First-principles data

1. BaBi$_2$Al$_2$O$_7$ (space group R32): PBEsol volume per atom 18 Å3/atom
2. Cu$_2$NiGeS$_4$ (space group I-4): r2SCAN+rVV10 calculated bandgap energy 0.0 eV [measured: Cu2NiGeS4 (I-4): band gap = 1.8 eV (film)]
3. Hg$_4$Te$_3$Se (space group P-43m): HSE06 excess enthalpy over a mechanical mixture of F-43m HgTe and F-43m HgSe 9.112 meV/atom
4. Ni$_8$Al$_3$B (space group P422): LAK density of states N(E) averaged over approximately E$_F$ ± 0.4 eV 0.676 states/eV per atom
5. Sn2GeSTe2 (space group P3m1), at 2 GPa: r2SCAN relative volume change -5.618 %
6. Ge$_3$N$_2$O$_3$ (space group Cmcm), same cell size and shape as Ti$_3$N$_2$O$_3$: HSE06 calculated bandgap energy 2.6 eV
7. Y2CuZnSb2O2 (space group P-4m2): r2SCAN (remark: without LO-TO splitting) maximum zone-center phonon frequency (no LO-TO splitting) 502 1/cm
8. FeAsS$_4$ (space group C2/m): MS-PBEl (remark: not the ground state) largest on-site spin moment 1.048 Bohr magnetons
9. silver sesquioxide (Ag$_2$O$_3$) (space group Fdd2), ε_[001] = +1.5%, uniaxial: AM05 volume per atom 13 Å3/atom [measured: unstrained Ag2O3 (Fdd2): volume = 12.36 Å³/atom (diffraction)]
10. PtS2Cl6 (space group P-1): r2SCAN+D3(BJ) maximum first-shell Pt–neighbour separation r$_{max}$ 2.312 Å
11. Pb1 S2 Se2 Si1 (space group C2, monoclinic): LAK calculated minimum direct band gap 0.875 eV
12. In$_2$PSb (space group I-42d): LDA volume per atom 29 Å3/atom
13. In$_7$N$_3$Sb$_4$ (space group R3), at a pressure of 6 GPa: PBEsol volume per atom 22 Å3/atom
14. Sr4La2AlInO2 (space group I4/mmm): r2SCAN density of states N(E) averaged over approximately E$_F$ ± 0.2 eV 0.200 states/eV per atom
15. MgCd3Se2Te2 (space group Cmm2): r2SCAN harmonic average of the effective mass of holes over crystal directions 0.304 mₑ
16. FrAgHgS2 (space group I-4m2): PET-MAD-S 1.6+D3(BJ) (machine-learned potential) Voigt–Reuss–Hill shear modulus 16.16 GPa, Hill-averaged Young's modulus 41.43 GPa, elastic stiffness c11 58.83 GPa, elastic stiffness c12 12.17 GPa, elastic stiffness c13 22.03 GPa, elastic stiffness c33 54.99 GPa
17. NiAs-type chromium(II) telluride (space group P6$_3$/mmc): MS-PBEl density of states N(E) averaged over approximately E$_F$ ± 0.2 eV 0.371 states/eV per atom, spin polarisation near the Fermi level 95.81 %, largest on-site spin moment 3.892 Bohr magnetons [measured: ordered moment = 2.45 μB (NiAs type, for Cr)]
18. In2TeMoO8 (space group Cmmm): SOGGA11 volume per atom 13 Å3/atom
19. Fe$_2$SnSi$_3$ (space group I4mm): RPA@PBEsol (remark: doubtful: it includes the strain energy of another functional's geometry) excess enthalpy over a mechanical mixture of P4/mmm FeSi$_2$ and P4/mmm FeSn$_2$ 104.3 meV/atom
20. Rb$_4$MgP$_2$ (space group R-3m): r2SCAN conduction-band effective mass 0.25 mₑ
21. vanadium(IV) selenide (VSe$_2$) (space group R3m), at a pressure of 3 GPa: PBEsol+SOC density of states N(E) averaged over approximately E$_F$ ± 0.2 eV 0.551 states/eV per atom, largest on-site spin moment 0.738 Bohr magnetons, magnitude of the largest atomic orbital magnetic moment 0.003 Bohr magnetons
22. NbVMo2 (space group Imm2): PET-OMAD-S (machine-learned potential) volume per atom 15 Å3/atom
23. CsNaCl2 (space group P4/nmm, #129): PBEsol0 calculated minimum direct band gap 6.692 eV
24. Hf1 S6 Ti1 Zr1 (space group Cm, monoclinic): optB88-vdW volume per atom 21 Å3/atom